DFT results

PtIn4 (Pm-3m) by r2SCAN-L → ΔE_f -0.14 eV/atom
Ge1 Hf1 O8 Si2 (Cmm2, no. 35) by DFT-LDA → calculated E_g^dir 2.644 eV
BeZn2CdTe4 (P-42m) by TM → ΔE_f -0.31 eV/atom
Co4 Fe1 Mn1 (P3m1, no. 156) by SevenNet-l3i5 (machine-learned potential) → lowest optical-branch frequency at the BZ center (negative for an imaginary mode) 79.17 cm^-1
As1 Cd1 P1 Sn1 (Cc, no. 9) by r2SCAN meta-GGA → CBM effective mass 0.03 m_e
Ba4 Bi1 O10 P3 (P1, no. 1) by DFT (PBEsol) → lowest optical-branch frequency at the BZ center (negative for an imaginary mode) 44.00 cm^-1, ε_∞ (isotropic average) 4.175, directionally averaged long-wavelength refractive index 2.043
Ir1 O5 W1 (I4mm, no. 107) by r2SCAN meta-GGA → lowest optical-branch frequency at the BZ center (negative for an imaginary mode) -283.3 cm^-1
Co2 N1 (Pnnm, no. 58) by WC → near-Fermi-level density of states (DOS, window half-width ≈ 0.2 eV) 0.882 states/eV per atom
Al6PAs5 (P-4m2) by PET-MAD-S 1.6 (machine-learned potential) → B_0 70 GPa
Ti3Mo2Si2C7 (R3m) by HISS → calculated E_g 0.00 eV
Co2 Mg1 Ni2 Sc1 (Imm2, no. 44) by HSE06 hybrid DFT → volume per atom 14.0 Å³ per atom
NaCl-type ScS, -2.25% uniaxial deformation along [001] by PET-MAD-S 1.6 (machine-learned potential) → lowest optical-branch frequency at the BZ center (negative for an imaginary mode) 316.1 cm^-1
Ni2AuIn (P4/mmm) by r2SCAN meta-GGA (remark: doubtful) → e-ph resistivity at 300 K (I ∥ ab) 14.19 micro-ohm cm, e-ph resistivity at 300 K (I ∥ c) 8.841 micro-ohm cm, electron-phonon interaction constant lambda 0.121, mean free path l_e of conduction electrons at 300 K 19.57 nm
Zn2SnSiAs4 (I-42m), +0.8% biaxial strain in the (001) plane by HISS → calculated E_g^dir 1.096 eV, elastic strain energy 1.112 meV atom⁻¹, mean in-plane stress (negative in compression) 0.958 GPa
Bi1 In1 O8 Ta2 (P-1, no. 2), +1.6% (001) biaxial strain, out-of-plane dimension fixed by DFT (PBEsol) → lowest optical-branch frequency at the BZ center (negative for an imaginary mode) 46.68 cm^-1
Cs2Cd2SnTe4 (C2/m) by PET-MAD-S 1.6 (machine-learned potential) (remark: without LO-TO splitting) → highest phonon wavenumber at q = 0 (without LO–TO splitting) 159 cm^-1
Ag1 Cd1 Na1 S4 Si1 (I-4, no. 82), in the AgCuCdSiS4 lattice by HSE06 hybrid DFT → calculated E_g^dir 3.004 eV
BaGeN2 (P4/nmm) by DFT (PBEsol) → B_0 111 GPa
Si (Ia-3) by HSEsol → volume per atom 17.9 Å³ per atom [experiment: volume = 18.26 Å³/atom (diffraction)]
Ag1 Al1 Sr2 (Fm-3m, no. 225) by HSE06 hybrid DFT (remark: doubtful: it includes the strain energy of another functional's geometry) → ΔE_f -0.12 eV/atom
Bi1 In2 Ni4 Sb1 Ti4 (I-4, no. 82), -0.5% (001) biaxial strain by HSE06 hybrid DFT → lowest optical-branch frequency at the BZ center (negative for an imaginary mode) 92.53 cm^-1
Ag1 Sn1 Zr1 (F-43m, no. 216) by DFT (PBEsol) → D_calc 7.926 g/cm³, average nearest-neighbor distance 2.786 Å, cell length a 6.434 Å, average Zr-site bond length (4 nearest neighbors) 2.786 Å
Cu1 Ga1 Y2 (Fm-3m, no. 225) by rSCAN → near-Fermi-level density of states (DOS, window half-width ≈ 0.2 eV) 0.630 states/eV per atom, ⟨v_F⟩ 3.125 10⁵ m/s
NaGaAsH (P3m1) by evGW0@r2SCAN (remark: doubtful: the step to a band edge, which was taken from another method's bands, may not hold here) → calculated E_g 2.43 eV
Ni1 Pt4 (C2/m, no. 12) by HSE06 hybrid DFT (remark: doubtful: the cell isn't fully relaxed) → near-Fermi-level density of states (DOS, window half-width ≈ 0.4 eV) 0.521 states/eV per atom, spin polarization around the Fermi energy -26.74 %, highest spin moment of any atom 1.360 μB
Ba1 Mn2 Sn2 (I4/mmm, no. 139), +0.75% shear deformation between [100] and [001] by r2SCAN meta-GGA → total magnetic moment per atom 0.00 Bohr magnetons per atom
Ca2 Co3 Fe1 Si4 (C222, no. 21) by DFT (PBEsol) → B_0 122 GPa
Br1 Cl1 Cu1 Li4 N1 (Imm2, no. 44) by HISS → calculated E_g 2.87 eV
wolframite-type MgMoO4 (P2/c, no. 13), under 6 GPa pressure by r2SCAN+D3(BJ) → volume per atom 10.4 Å³ per atom [experiment: MgMoO4 (C2/m) at ambient pressure: volume = 13.23 Å³/atom (293 K, diffraction)]
ordered Sn0.4Ge0.6S0.4Se0.6 (R3m, no. 160), under 2 GPa pressure by r2SCAN meta-GGA → ΔV/V_0 -6.331 %
K1 Na1 O1 (P4/nmm, no. 129) by SevenNet-l3i5+D3(BJ) (machine-learned potential) → ΔE_f -1.27 eV/atom
C2 Cl1 F1 La2 N4 (Pm, no. 6) by HSE06 hybrid DFT → calculated E_g^dir 4.843 eV